Calculated properties

Al2AsSb (P-4m2), +2% uniaxial strain parallel to [110] | PET-MAD-S 1.6 (machine-learned potential) | volume: 26 A^3/atom
AlBN2 (Pmm2) | rev-vdW-DF2 | volume: 12 A^3/atom
GeSSe, sheet, +1.5% equibiaxial in-plane strain | PBE+D3(BJ) (remark: doubtful) | CBM depth below vacuum: 5.9 eV
GaBN2 (Pmm2) | vdW-DF2 | average electron effective mass: 0.52 mₑ
rock-salt zinc(II) oxide | LDA (remark: doubtful: it includes the strain energy of another functional's geometry) | ΔEf: -1.5 eV atom⁻¹ [measured: ZnO (wurtzite, P63mc): formation enthalpy -83.2 kcal/mol, or -1.8 eV/atom]
Ga3AlB2P6 (P-6m2) | LDA | calculated band-gap energy: 0.0 eV
Mo2SeS3, sheet, +1.6% biaxial strain in its plane | GLLB-SC | reciprocal of the direction-averaged inverse hole effective mass: 2.101 mₑ
K2TeBr6 (P4/mnc) | r²SCAN | ΔEf: -1.3 eV atom⁻¹
Zn3SeTe2 (I-4m2), +2.4% uniaxial strain parallel to [001] | rev-vdW-DF2 | reciprocal of the direction-averaged inverse hole effective mass: 0.174 mₑ
SnPN3 (Amm2) | GGA-PBE | a: 3.028 Å | b-axis length: 5.506 Å | length of lattice vector c: 8.463 Å | calculated density: 4.513 g/cm3 | average nearest-neighbour interatomic distance: 1.735 Å
Si2GeSn (R3m), biaxially strained by -3.6% in the (0001) plane | GGA-PBEsol | electronic density of states near the Fermi level (within about 0.2 eV): 0.176 states/eV per atom | Fermi-surface average of vF: 5.241 10⁵ m/s | E_strain: 29.50 meV per atom | average of the two in-plane principal stresses (tension taken as positive): -5.280 GPa
NaGaI4, sheet | GGA-PBE | CBM depth below vacuum: 5.1 eV
Cs2Co2P2O7 (Imm2) | r²SCAN | total magnetic moment per atom: 0.0 Bohr magnetons per atom
Rb3PtMnO4 (Cmcm) | PBE+U | a: 6.449 Å | b-axis length: 10.02 Å | length of lattice vector c: 11.30 Å
Si2CSn (R3m) | r²SCAN | electronic density of states near the Fermi level (within about 0.2 eV): 0.276 states/eV per atom | Fermi-surface average of vF: 9.851 10⁵ m/s
MoSSe (P-6m2) | GW (G₀W₀@PBE) | calculated band-gap energy: 1.0 eV [measured: MoSSe (P3m1): optical gap 1.68 eV (film, 1 layer, photoluminescence)]
high cristobalite (silicon dioxide), at a pressure of 1.5 GPa | BKS (force field) | volume: 17 A^3/atom [measured: SiO2 (Fd-3m) at ambient pressure: volume 15.04 Å³/atom (diffraction)]
GaAlAsP (Cm) | r²SCAN | a: 6.821 Å | b-axis length: 11.81 Å | length of lattice vector c: 6.819 Å | calculated density: 3.897 g/cm3 | average nearest-neighbour interatomic distance: 2.389 Å | conventional unit cell angle β: 109.5 °
Zr2Rh4AlSb (R-3m), biaxially strained by +1% in the (0001) plane | GGA-PBEsol | volume: 16 A^3/atom
SbTaC2, sheet | rev-vdW-DF2 (remark: doubtful) | ionisation energy: 6.3 eV
ScAl3O6 (R-3) | MACE-MPA-0+D3(BJ) (machine-learned potential) | K0: 178 GPa
Sn2GeSi3N8 (Pm) | GGA-PBE | a: 8.100 Å | b-axis length: 3.110 Å | length of lattice vector c: 8.175 Å | calculated density: 4.655 g/cm3 | average nearest-neighbour interatomic distance: 1.800 Å | conventional unit cell angle β: 118.7 °
γ-tin(IV) nitride | GGA-PBEsol | average electron effective mass: 0.10 mₑ
MoCo (R-3m), -1.5% biaxial strain in the (0001) plane | PET-OMat-S (machine-learned potential) | E_strain: 8.606 meV per atom | average of the two in-plane principal stresses (tension taken as positive): -7.328 GPa